Simulation summary

We ran HISS on Hf4CoP in I422 and found that its average volume per atom is 18 A^3/atom. We ran HSE on CoCuPd8 in Cmmm (at 9 GPa) and found that its average volume per atom is 14 A^3/atom. We ran PET-OMAD-S (machine-learned potential) on NaAsSe₂ in R3m and found that its average volume per atom is 23 A^3/atom. When NaAsSe2 (Pc) is measured, the volume is 25.47 Å³/atom (100 K, diffraction). When MgCsRbBrCl₃ in I4mm is calculated with LAK, the average volume per atom is 31 A^3/atom. When TaIrRhIn in I-4m2 is calculated with r²SCAN, the average volume per atom is 16 A^3/atom. When Al₂InBAs₄ in R3m is calculated with GGA-PBEsol, the average volume per atom is 22 A^3/atom. We ran GFN1-xTB (tight binding) on the zirconium selenide ZrSe in P4/nmm (remark: doubtful: it relaxed to a cell whose proportions differ from the given one's by over 8%) and found that its average volume per atom is 22 A^3/atom. When Ge₂N₂O in I4/mmm is calculated with MS1, the average volume per atom is 13 A^3/atom. In experiments on Ge2N2O (Cmc21), the volume is 13.68 Å³/atom (diffraction).